Computed values

Calculations on HfSe2S in P21/m with HSE06 yield a calculated least direct gap of 1.28 eV and a calculated band gap with spin-orbit coupling of 1.03 eV.
With HSE06, we obtain for Rb2Si4O9 in P63/m a calculated least direct gap of 7.03 eV.
With HSE06, we obtain for Cs2HgTe in Fm-3m a calculated least direct gap of 2.69 eV and a calculated band gap with spin-orbit coupling of 2.21 eV.
With r2SCAN+U, we obtain for SrNiO3 in P63cm a calculated least direct gap of 2.09 eV.
With HSE06, we obtain for thortveitite-type Mg2As2O7 a calculated least direct gap of 5.52 eV and a calculated band gap with spin-orbit coupling of 5.52 eV.
With HSE06, we obtain for TiZnAl5As7 in P1 a calculated least direct gap of 1.93 eV.
With HSE06, we obtain for ordered Cd0.25Zn0.75O in Pmn21 a calculated least direct gap of 1.99 eV and a calculated band gap with spin-orbit coupling of 1.98 eV. In the lab, Cd0.25Zn0.75O (alloy, P63mc) shows a band gap of 2.46 eV (film, near-band-edge luminescence).
With HSE06, we obtain for Ba4Nb6O19 in I23 a calculated least direct gap of 2.82 eV, a calculated band gap with spin-orbit coupling of 2.80 eV, a density of 5.29 g/cm³ and an energy above competing phases of 49 meV/atom.